DFT results

We ran GGA-PBE on PbBeS$_{2}$ [R$\bar{3}$m, #166] and found that its electronic DOS in a window of about ±0.2 eV centered on the Fermi energy is 0.074 states/eV per atom. When KLaSn$_{2}$O$_{6}$ [Amm2, #38] (+2% equibiaxial strain in (010)) is calculated with GGA-PBE, the electron effective mass m* is 0.18 m_0. We ran GGA-PBEsol on CuNi$_{2}$O$_{4}$ [Fd$\bar{3}$m, #227] (remark: doubtful) and found that its electronic DOS in a window of about ±0.4 eV centered on the Fermi energy is 0.562 states/eV per atom and its spin polarisation of the electronic states near the Fermi level is 33.89 %. We ran PET-OMAD-S (machine-learned potential) on zincblende titanium monoantimonide and found that its atomic volume is 29.4 Å3/atom. Measurements on TiSb (P63/mmc) find a volume of 22.91 Å³/atom (diffraction).